Simulation summary

At the PBEsol+DMFT level, MgCoNi2B in P4/mmm, #123 shows a largest long-lived d-shell local moment in the paramagnetic state of 0.273 μB, a largest instantaneous d-electron local moment of 1.386 μB and a quasiparticle mass enhancement factor m*/mb of 1.596.
At the r2SCAN+D3(BJ) level, Cr2S3Se in P3m1, #156 shows a unit-cell edge length a of 3.074 Å, a lattice parameter c of 12.38 Å, a mass density of 4.578 g/cc, an average nearest-neighbor distance ⟨dNN⟩ of 2.301 Å, a distance from chromium to the closest atom in its first coordination shell of 2.275 Å and a longest Cr–neighbour distance in the first coordination sphere of 2.395 Å.
At the PBEsol level, Cr2SnC in R3m, #160 shows a lowest zone-centre optic mode frequency (negative when imaginary) of 100.0 cm-1.
At the HSE06+BSE level, CsBH2F2 in Imm2 shows a binding energy E_bind of the lowest momentum-direct exciton of 2.048 eV, a lowest optically allowed excitonic transition energy of 4.705 eV and a real part of the complex refractive index at 589 nm with excitonic effects of 1.505.
At the HSE06+D3(BJ) level, C18H10Cl2O2S2 in P-1, #2 (at 3 GPa) (remark: doubtful) shows a directionally averaged hole effective mass (harmonic mean) of 3.099 mₑ.
At the PET-OMat-S (machine-learned potential) level, Zr2PtPd3Si4 in P-4m2, #115 shows a bulk elastic modulus of 156 GPa.
At the r2SCAN level, Li3GaN2 in Ia-3, #206 shows a V/N of 9.1 Å^3/atom. As measured, it has a volume of 9.20 Å³/atom (diffraction).
At the PBEsol level, MnPtCu2 in I4/mmm, #139 (spin-parallel state) shows a V/N of 12.8 Å^3/atom.
At the HSE06+D3(BJ) level, Ti2Se3Te in P-6m2 (+1.2% uniaxial strain along [0001]) shows a computed band gap of 0.00 eV.
At the PBEsol level, AlVO3 in C2/m, #12 (spin-parallel state) shows a maximum site-projected spin moment of 1.818 μB.
At the MACE-MPA-0 (machine-learned potential) level, CdZn2O3 in P3m1, #156 (biaxial ε∥ = +1.5%, (10-10) plane) shows a V/N of 14.0 Å^3/atom.
According to PET-MAD-S 1.6 (machine-learned potential), HgTe in F-43m, #216 has a formation energy per atom of -0.21 eV atom⁻¹. Experimentally, HgTe (F-43m) has a formation enthalpy of -33.9 kJ/mol (298 K).